Calculated properties

Crystal	Symmetry	System	measured	Theory	Remark	Result
Ti$_3$Ru$_2$PtFe$_3$Al$_3$	Imm2	-	-	PET-OMat-S (machine-learned potential)	-	volume per atom 13.4 A^3/atom
lutetium pyrosilicate	C2/m	at 4 GPa	Lu2Si2O7 (C2/m) at ambient pressure: volume = 12.51 Å³/atom (293 K, diffraction)	GGA-PBEsol	-	volume per atom 12.2 A^3/atom
Cu$_2$Ga$_3$	P-3m1	+1.5% [0001] uniaxial strain	-	GGA-PBEsol	-	near-Fermi-level density of states (DOS, window half-width ≈ 0.2 eV) 0.368 states/eV per atom; energy relative to the unstrained structure 1.397 meV/atom; uniaxial stress (tension positive) 1.681 GPa
zinc selenide	-	+1.5% [001] uniaxial strain	unstrained ZnSe (zinc blende, F-43m): highest zone-centre phonon = 205 cm⁻¹ (powder, 300 K, Raman scattering)	LDA	without LO-TO splitting	ω$_{max}$(Γ) 218 1/cm
Ba4N2ClI	R-3m	-	-	GGA-PBEsol	-	calculated band gap E$_g$ 0.93 eV
1T-platinum ditelluride	-	shear strain of +0.75% between the [1-100] and [11-20] directions	-	PET-MAD-S 1.6 (machine-learned potential)	-	energy relative to the unstrained structure 0.161 meV/atom; shear component of the stress tensor 0.272 GPa
NiP2	Pnnm	-	-	GGA-PBEsol	without LO-TO splitting	ω$_{max}$(Γ) 455 1/cm
MgZn$_2$O$_3$	I4/mmm	at 1.5 GPa	-	r²SCAN	-	relative volume change -0.797 %
germanium diphosphide	Pa-3	-	-	LDA (VWN)	-	near-Fermi-level density of states (DOS, window half-width ≈ 0.4 eV) 0.275 states/eV per atom
Cu3PSe4	P-43m	-	-	SCAN	doubtful: it includes the strain energy of another functional's geometry	formation energy from the elements -0.14 eV/atom
Ir$_2$Ni$_2$GeSi	P4mm	-	-	LAK	doubtful: it includes the strain energy of another functional's geometry	formation energy from the elements -0.27 eV/atom
TlZnInI$_2$Br$_4$	C2	-	-	rev-vdW-DF2	-	volume per atom 35.3 A^3/atom
TiAlAg$_2$	Cmcm	-	-	PET-OMat-S (machine-learned potential)	-	Debye temperature from elastic constants 311.2 K
NiAu3	P4/mmm	-	-	GGA-PBEsol	without LO-TO splitting	ω$_{max}$(Γ) 218 1/cm
Ge$_5$S$_2$Se$_2$Te	R3m	-	-	GGA-PBEsol	-	crystallographic density D$_x$ 5.469 g/cm3; avg. NN distance r$_{NN}$ 2.656 Å; lattice parameter a 3.911 Å; unit-cell parameter c 49.00 Å; Ge-site bond length averaged over the 6 nearest neighbours 2.796 Å
NiPbF$_6$	R-3	-	-	GGA-PBEsol	-	formation energy from the elements -1.82 eV/atom
Nb$_2$PtAl$_3$	Cmmm	-	-	HISS	without LO-TO splitting	ω$_{max}$(Γ) 353 1/cm
ScGaAl2N4	P-42m	-4.5% uniaxial strain along [001], other dimensions held	-	r²SCAN	-	calculated band gap E$_g$ 3.65 eV
BaAl$_2$PtSi	I4mm	-	-	GGA-PBEsol	-	volume per atom 20.5 A^3/atom
GaAlNP	R3m	at 6 GPa	-	r²SCAN	-	lowest q = 0 optical phonon frequency ν$_{opt}$ (minus sign if imaginary) 110.2 1/cm
RbCsPtF$_6$	P312	-	-	r²SCAN	-	m$_e$* 3.47 m_0
Heusler ScCu$_2$In	-	+1% biaxial strain parallel to (001)	-	CHGNet 0.3.0 (machine-learned potential)	without LO-TO splitting	ω$_{max}$(Γ) 162 1/cm
Ba$_2$AuCu	Fm-3m	-	-	vdW-DF-cx	-	Poisson's ratio from the Hill-averaged bulk and shear moduli 0.290; polycrystalline longitudinal elastic wave velocity v$_l$ 2.977 km s⁻¹; isotropic aggregate V$_S$ 1.617 km s⁻¹; Debye temperature from elastic constants 174.3 K
Rb2HOBr	P21/m	-1% uniaxial strain along [001]	-	revTPSS	-	calculated smallest direct gap 3.899 eV
Sr3MoO6	C2/m	-	-	LDA	-	calculated band gap E$_g$ 2.22 eV
rutile ruthenium dioxide	-	-	-	GGA-PBEsol	-	bulk resistivity × MFP, c direction 11.07 10⁻¹⁶ Ω m²
Ga$_2$SbSe	R-3m	-	-	HSE	-	volume per atom 22.0 A^3/atom
tin telluride	R-3m	+0.75% biaxial strain parallel to (0001)	-	rVV10	without LO-TO splitting	ω$_{max}$(Γ) 153 1/cm
InGa$_2$BP$_4$	Pm	using the InGa$_2$BAs$_4$ cell parameters	-	GGA-PBEsol	-	lowest q = 0 optical phonon frequency ν$_{opt}$ (minus sign if imaginary) 68.15 1/cm
HfAsP	P4/nmm	-	-	HSE	-	K$_0$ 133 GPa
Ti$_3$Al$_2$	R-3m	-	-	r²SCAN	-	magnetization M 0.30 Bohr magnetons per atom
Pt2AuCu	P4mm	-	-	r2SCAN-L	-	volume per atom 15.3 A^3/atom